Computed values

* MnFePd3Ni3 (P4mm): MACE-MPA-0 (machine-learned potential) C$_{44}$ 106.7 GPa
* NbHfO4 (P-4m2): PBE density of states within about 0.2 eV of the Fermi energy 0.644 states/eV per atom
* orthorhombic ordered GeS$_{0.5}$Se$_{0.5}$ (Amm2): revPBE CBM effective mass 0.23 m0
* InGaAl2N4 (P3m1, No. 156): PBE V/N 12 Å³ per atom
* SnSi7Ge8 (P-4m2): PW91 (remark: without LO-TO splitting) highest optical phonon frequency at Γ 392 cm^-1
* tetragonal AgGaHf$_2$O$_6$ (P4/mmm): MACE-MPA-0 (machine-learned potential) V/N 14 Å³ per atom
* stannous telluride, 2D form, +1.5% uniaxial strain in its plane, at right angles to a shortest lattice vector: RPBE (remark: doubtful: the k-points may have missed a band edge, or a crossing of bands) electron affinity 3.2 eV
* cubic LiSc$_2$Pt (Fm$\bar{3}$m): SevenNet-0 (machine-learned potential) V/N 18 Å³ per atom
* MoS2, sheet, +1% uniaxial strain along a shortest lattice vector, other dimensions held: PBE0@PBE ionisation energy 6.5 eV
* CuInO2 (P4mm): PBE density of states within about 0.2 eV of the Fermi energy 0.375 states/eV per atom, mean carrier speed at the Fermi energy 4.864 10⁵ m/s
* orthorhombic Al$_3$B$_5$N$_8$ (Imm2): rev-vdW-DF2 (remark: doubtful) hole effective mass (harmonic mean over directions) 1.136 m0
* orthorhombic IrSeTe (Pmn2$_1$): PET-MAD-S 1.6 (machine-learned potential) lowest zone-centre optic mode frequency (negative when imaginary) 85.52 cm^-1
* orthorhombic silicon(IV) oxide (Ama2), +2% biaxial strain in the (100) plane, other dimensions held: PBEsol CBM effective mass 0.57 m0; vs experimental value: SiO2 (amorphous): electron mass = 0.5 m_e (film, tunnelling effective mass, thermally grown thin oxide, Fowler-Nordheim tunnelling)
* trigonal Cs$_2$CuInCl$_6$ (P$\bar{3}$m1): PBEsol ρ 3.969 g/cm3, avg. NN distance r$_{NN}$ 2.741 Å, cell parameter a 7.226 Å, unit cell dimension c 6.079 Å, avg. NN distance at the In site (6 neighbors) 2.520 Å
* trigonal Cd$_2$HgSeTe$_2$ (P3m1), +1.5% biaxial strain in the (0001) plane, other dimensions held: Stillinger-Weber (force field) E$_{strain}$ 4.688 meV per atom, average in-plane normal stress (+ tensile, − compressive) 1.520 GPa
* AlB2-type hafnium diboride: PET-OMAD-S (machine-learned potential) V/N 10 Å³ per atom; vs experimental value: volume = 9.90 Å³/atom (diffraction)
* orthorhombic BaSrTa$_2$O$_6$ (Amm2), +2.4% uniaxial strain along [100]: LAK (remark: doubtful: it includes the strain energy of another functional's geometry) E$_{strain}$ 5.617 meV per atom
* orthorhombic silver(I) nitrite (Imm2), +1.2% uniaxial strain along [100]: r2SCAN+D4 CBM effective mass 1.73 m0
* monoclinic InAlO$_3$ (C2/m): PBEsol avg. NN distance at the Al site (6 neighbors) 1.960 Å
* trigonal ordered Ge$_{0.5}$Si$_{0.5}$O$_2$ (P321), at 9 GPa: r2SCAN CBM effective mass 0.53 m0
* monoclinic Ag$_3$In$_3$SnSb (Pm), +2.4% biaxial strain in the (010) plane, other dimensions held: r2SCAN computed band gap 0.0 eV
* orthorhombic Y$_2$Sc$_5$InN$_8$ (Cmmm), +2.25% shear strain between [010] and [001]: r2SCAN avg. NN distance r$_{NN}$ 2.282 Å, min. Y–1NN distance 2.325 Å, longest Y–X distance (X = first-shell neighbor) 2.355 Å
* hcp Zn (P63/mmc), -1% uniaxial strain along [0001]: PBEsol (remark: without LO-TO splitting) highest optical phonon frequency at Γ 159 cm^-1; vs experimental value: unstrained Zn (hcp, P63/mmc): highest zone-centre phonon = 4.57 THz (80 K, Γ3+ mode)
* orthorhombic Sr$_2$BiTaO$_6$ (Pmm2): PBE (remark: doubtful: it includes the strain energy of another functional's geometry) ΔH$_f$ -2.4 eV per atom
* rhombohedral Ru$_5$Ir (R32): PBEsol V/N 13 Å³ per atom
* tetragonal ordered Ge$_{0.25}$Sn$_{0.75}$O (P4mm), on the lattice of CdSn3O4: HSE06@PBE computed band gap 1.7 eV
* rhombohedral Ba$_3$Ag$_2$ (R$\bar{3}$), +2% uniaxial strain along [11-20]: PBEsol density of states within about 0.4 eV of the Fermi energy 0.908 states/eV per atom, E$_{strain}$ 0.820 meV per atom, σ (uniaxial, tension positive) 0.377 GPa
* ZnPbO2 (P4mm), +0.8% uniaxial strain along [110]: HSE06@PBE computed direct gap E$_g$,dir 3.047 eV
* ilmenite-type ZnTiO3 (R-3), +2.4% biaxial strain in the (11-20) plane: rigid-ion Morse (force field) V/N 11 Å³ per atom
* tetragonal lithium aluminium oxide (P4$_1$2$_1$2), +0.8% biaxial strain in the (001) plane: PBEsol CBM effective mass 0.47 m0
* cubic rubidium trifluorocadmate: PBE+D4 V/N 18 Å³ per atom
* w-boron nitride (P6$_3$mc), -2.4% uniaxial strain along [11-20]: PBE (remark: without LO-TO splitting) highest optical phonon frequency at Γ 1126 cm^-1; vs experimental value: unstrained BN (hexagonal, AA' stacking, P63/mmc): highest zone-centre phonon = 1366 cm⁻¹ (Raman spectroscopy)